Computed values

compound & symmetry & functional & ΔEf [eV/atom] & experiment \\
\hline
ZnTa8 & I4/mmm & r2SCAN & 0.01 & - \\
C9H12N4S & P-1 & r2SCAN+rVV10 & -0.01 & - \\
Nb3Sb3O13 & Cm & r2SCAN & -2.23 & - \\
InMg2Y2 & Cmmm & r2SCAN & -0.26 & - \\
ZnCuHfMg & F-43m & r2SCAN & -0.16 & - \\
SnCuTlTe3 & P21/m & r2SCAN+rVV10 & -0.21 & - \\
C6H16Cl2N2O3 & P21 & r2SCAN+rVV10 & -0.49 & - \\
GaInTi2 & P4/mmm & r2SCAN & -0.40 & - \\
C2H2O4 & P21/c & r2SCAN+rVV10 & -1.08 & formation enthalpy -827.5 kJ/mol (powder, 298.15 K, solution calorimetry) \\
Mg7In6 & R-3m & r2SCAN & -0.01 & - \\
Mg3Ca4Sr2Ba3Si6O24 & P3 & r2SCAN & -3.26 & - \\
Ca2IrGe2 & C2/m & r2SCAN & -0.76 & - \\
Pt2TiCa & P4/mmm & r2SCAN & -0.96 & - \\
K6HBr5 & C2/m & r2SCAN+rVV10 & -1.68 & - \\
Ti6IrPd & I4/mmm & r2SCAN & -0.42 & - \\
Rh6NbMg5 & Cmmm & r2SCAN & -0.59 & - \\
BiPt4Pd2 & C2/m & r2SCAN & -0.07 & - \\
ZrSn(BO3)2 & R-3 & r2SCAN & -2.62 & - \\
ZnAgCuZr & F-43m & r2SCAN & -0.15 & - \\
Al3CrSc2 & R-3m & r2SCAN & -0.46 & - \\
U2Tl3CsTe6 & C2/m & r2SCAN+rVV10 & -0.78 & - \\
Rb2Li2PaS4 & C2/m & r2SCAN+rVV10 & -1.70 & - \\
AlPtPdNb & P4mm & r2SCAN & -0.75 & - \\
BiEu2Ba2AsO & I4mm & r2SCAN+rVV10 & -1.86 & - \\
CaPt2AlGe & P4/nmm & r2SCAN & -0.99 & - \\
InAuAg2Sc4 & R-3m & r2SCAN & -0.51 & - \\
ZnMgSe2 & Pnma & r2SCAN+rVV10 & -1.00 & - \\
C6H12O14P2Zn & P-1 & r2SCAN+rVV10 & -1.13 & - \\
ZrAgCsTe3 & P21/m & r2SCAN+rVV10 & -0.97 & - \\
UCe2Rb2Se6 & C2/m & r2SCAN+rVV10 & -1.87 & - \\
SnAu2BaTe4 & I222 & r2SCAN+rVV10 & -0.61 & - \\
Ac2CN2Se2 & C2/m & r2SCAN & -1.63 & - \\